Calculations on a (11-20)-oriented rhombohedral Cd3Hg2S3Se2 surface (R3m) (film thickness 6.4 Å) with r²SCAN+D3(BJ)-ATM yield a VBM depth below vacuum of 5.81 eV.

Calculations on the (110) surface of diamond cubic Si (Fd-3m) (9.7 Å film, hydrogen-capped) with HSE06 yield a VBM depth below vacuum of 5.13 eV.

With PBEsol, we obtain for the (11-20) surface of Pb4CdSTe4 (R3m) (6.6 Å film) a VBM depth below vacuum of 4.53 eV.

Calculations on a (100)-oriented tetragonal Cd5S2Se2Te surface (I-4m2) (film thickness 8.6 Å) with PBE+D3 yield a VBM depth below vacuum of 5.34 eV.

With PBE, we obtain for a (100)-oriented tetragonal gallium(III) phosphate surface (I-4) (film thickness 10.0 Å) a VBM depth below vacuum of 8.42 eV.

With PBEsol, we obtain for a (100)-oriented rutile tin(IV) oxide surface (film thickness 14.5 Å) a VBM depth below vacuum of 7.97 eV. Measurements on SnO2 (rutile, P42/mnm) find an ionisation energy of 8.5 eV.

Calculations on a freestanding sheet of monoclinic AuTlI4 (gold thallium iodide) (P21/c) (thickness 1 layer) with LDA yield a VBM depth below vacuum of 6.15 eV.

Calculations on the (010) surface plane of monoclinic Cs2KRbS6 (cesium potassium rubidium sulfide) (Cm) (film thickness 11.4 Å) with vdW-DF-cx yield a VBM depth below vacuum of 4.14 eV.